First-principles data

[r2SCAN+rVV10] C15 TiCr2, Cr-site Ru, 1-in-16 replacement: electronic DOS in a window of about ±0.4 eV centered on the Fermi energy = 0.613 states/eV per atom
[hybrid DFT (HSE06)] α-UO3 (P-3m1), neutral He interstitial, 36-atom cell: calculated width of the largest electronic gap close to EF = 3.058 eV, calculated E_gap (HOMO-LUMO) = 3.058 eV; vs experimental value: UO3 (P-3m1): band gap 2.26 eV (film, UV-vis spectroscopy)
[PET-OMAD-S (machine-learned potential)] BaSbAsP (Cm): Hill shear modulus = 19.05 GPa, Hill-averaged Young's modulus = 48.52 GPa, maximum phonon frequency at Γ (simulation cell) = 417.0 cm-1, mixing enthalpy with respect to C2/m BaAs2P and C2/m BaSb2P = 14.03 meV atom⁻¹, Poisson's ratio (Hill) = 0.274, polycrystalline longitudinal elastic wave velocity vl = 3.398 km/s
[DFT (r2SCAN)] MgAs2O6 (P-31m), neutral As vacancy, 27-atom cell: mean outward NN displacement Δr around the defect = 0.108 angstrom, maximum atomic displacement in the host lattice = 0.122 angstrom
[BEEF-vdW] HfAuAl (P63/mmc): electronic DOS in a window of about ±0.4 eV centered on the Fermi energy = 0.658 states/eV per atom
[DFT (PBEsol)] KNaS (No. 62), S-site Br, 1-in-8 replacement: substitutional energy = 0.8 eV
[optB86b-vdW] Ruddlesden-Popper Ba2SnO4 (I4/mmm), Li substituting for Sn, 1 in 5: net spin magnetization integrated over the cell = 2.999 μB, maximum local spin moment = 0.462 μB
[r2SCAN+D3(BJ)] Hf2PtSe4Te2 (No. 8), freestanding sheet, 1 monolayer (remark: doubtful): ionisation energy = 5.0 eV
[DFT (r2SCAN)] Cs2NbCl4Br2 (No. 139): theoretical density = 3.748 g/cm³, average nearest-neighbor distance = 2.745 angstrom, lattice constant a = 7.501 angstrom, c-axis lattice parameter = 10.40 angstrom, avg. distance from Cs to its 12 NNs = 3.731 angstrom
[DFT (PBEsol)] Y3Sb2S (No. 164), Sb-site Pb, 1-in-8 replacement: electronic DOS in a window of about ±0.4 eV centered on the Fermi energy = 0.318 states/eV per atom
[B1WC] Ba2BO3Br (P-3m1), Ga substituting for B, 1 in 6: calculated width of the largest electronic gap close to EF = 4.726 eV, calculated E_gap (HOMO-LUMO) = 4.726 eV
[DFT (r2SCAN)] TaSn2S4Se2, freestanding sheet: electronic DOS in a window of about ±0.4 eV centered on the Fermi energy = 0.245 states/eV per atom